First-principles data

r2SCAN+rVV10 run on HfS3 [P21/m], +3.6% shear strain between [100] and [010] finished: calculated minimum direct band gap = 1.363 eV [experiment: HfS3 (monoclinic ZrSe3-type, P21/m): smallest direct gap = 2.3 eV (nanostructure, UV-vis-NIR absorption)]
hybrid DFT (HSE06) run on ordered Mg0.25Cd0.75Se0.25Te0.75 [#156], -1.5% uniaxial strain along [11-20] finished: calculated minimum direct band gap = 1.353 eV, energy relative to the unstrained structure = 0.967 meV/atom, uniaxial normal stress (compression negative) = -0.618 GPa
hybrid DFT (HSE06) run on F7K3Mg2 [#139] finished: calculated minimum direct band gap = 9.206 eV
PBEsol+D3 run on Ga3P2As [P3m1], -2.25% biaxial strain in the (0001) plane finished: calculated minimum direct band gap = 1.349 eV
DFT (LDA) run on CdCl6Na2Sn [#146] finished: calculated minimum direct band gap = 2.905 eV
MGGAC run on AuLiCuPSe4 [I-4], +1.5% uniaxial strain along [001], other dimensions held finished: calculated minimum direct band gap = 1.325 eV
hybrid DFT (HSE06) run on CsNaTe [#187] finished: calculated minimum direct band gap = 2.445 eV
hybrid DFT (HSE06) run on CsRbPb2Cl6 [Pmn21], on the lattice of CsRbPb2Br6 finished: calculated minimum direct band gap = 4.506 eV
DFT (r2SCAN) run on ordered CsPbICl1.5Br0.5 [#38], +5.4% shear strain between [100] and [001] finished: calculated minimum direct band gap = 2.117 eV
SCAN run on AlAuZr [#216], +1% biaxial strain in the (001) plane finished: calculated minimum direct band gap = 0.635 eV
hybrid DFT (HSE06) run on rock-salt strontium oxide, +1.2% biaxial strain in the (110) plane finished: calculated minimum direct band gap = 4.876 eV [experiment: unstrained SrO (NaCl type, Fm-3m): smallest direct gap = 5.79 eV (single crystal, 2 K, direct gap at X point)]
vdW-DF3-opt1 run on antifluorite dimagnesium carbide finished: calculated minimum direct band gap = 1.523 eV
hybrid DFT (HSE06) run on cinnabar CdTe [P3121], +1.2% biaxial strain in the (10-10) plane finished: calculated minimum direct band gap = 1.075 eV [experiment: unstrained CdTe (F-43m): band gap = 1.44 eV]
hybrid DFT (HSE06) run on wurtzite-derived Mg2N3P, -1% biaxial strain in the (100) plane finished: calculated minimum direct band gap = 5.834 eV
hybrid DFT (HSE06) run on Sc2Se3 [R-3] finished: calculated minimum direct band gap = 2.086 eV [experiment: Sc2Se3 (Fddd): band gap = 2.13 eV]
hybrid DFT (HSE06) run on HfLa2MgO6 [#146] finished: calculated minimum direct band gap = 6.438 eV, reciprocal of the direction-averaged inverse hole effective mass = 1.080 m_e